crystal; space group; case; theory; remark; result; measured
Ag2 Ge1 Mg1 Te4; I-4; (001) plane strained biaxially by -2.4%; DFT-PBEsol; -; "strain-induced change in total energy 4.920 meV atom⁻¹; average in-plane normal stress (+ tensile, − compressive) -1.066 GPa"; -
Se4 Sn1 Ti1; P3m1; +2.25% [0001] uniaxial strain; PBE+D3(BJ); -; softest optical mode frequency at q = 0 (negative if unstable) 19.61 cm-1; -
anti-Ruddlesden-Popper Sr4Sb2O; I4/mmm; -; MACE-MPA-0 (machine-learned potential); without LO-TO splitting; ω_max(Γ) 258 cm-1; -
S; P3121; -; SCAN; -; volume per atom 26.7 Å^3/atom; S (Fddd): volume 25.52 Å³/atom (diffraction)
MoZrS4; -; sheet, on the lattice of MoReS4; rSCAN; -; vacuum work function 6.19 eV; -
N3 Sc2 Y1; I4/mmm; (001) plane strained biaxially by +2.4%; PET-OMat-S (machine-learned potential); -; "strain-induced change in total energy 15.75 meV atom⁻¹; average in-plane normal stress (+ tensile, − compressive) 7.837 GPa"; -
defect chalcopyrite ZnGa2S4; I-4; (001) plane strained biaxially by +1%; DFT-PBE; -; volume per atom 22.1 Å^3/atom; -
Ba1 Ca1 I1 N1; Pmm2; -; DFT-PBEsol; -; volume per atom 32.5 Å^3/atom; -
trigonal BaSi2; P-3m1; -; DFT-PBE; -; "ρ 4.166 g cm⁻³; mean nearest-neighbour (NN) spacing 2.739 angstrom; unit-cell edge length a 4.079 angstrom; length of lattice vector c 5.354 angstrom; minimum pair distance r_min around Ba sites 3.322 angstrom"; density 4.26 g/cm³ (high-pressure form, EuGe2 type), a = 4.047, c = 5.33 Å (high-pressure form, EuGe2 type, X-ray diffraction)
Nb1 S2 Se2 Tl3; Fmm2; (001) plane strained biaxially by -2.4%; PET-MAD-S 1.6 (machine-learned potential); -; volume per atom 29.3 Å^3/atom; -
Ge1 Hf2 Se2 Si1; P-4m2; -; PET-OMat-S (machine-learned potential); -; volume per atom 18.6 Å^3/atom; -
Ge1 Mo1 Si1; I4mm; (001) plane strained biaxially by +2%; DFT-PBEsol; doubtful; electronic density of states near the Fermi level (within about 0.2 eV) 0.117 states/eV per atom; -
ordered Sn0.5Si0.5O2; P2; +1% [010] uniaxial strain; DFT-r2SCAN; -; volume per atom 14.0 Å^3/atom; -
Al1 O6 Sc1 Y2; R-3; -; MACE-MPA-0 (machine-learned potential); -; compression modulus 143 GPa; -
Bi1 Ge1 Sb1 Te4; -; 2D sheet; DFT-PBEsol; -; calculated bandgap energy 0.29 eV; -
Br6 Rb2 Se1; Fm-3m; lattice parameters set to K2SeBr6 values; PET-OMAD-S (machine-learned potential); -; compression modulus 17 GPa; -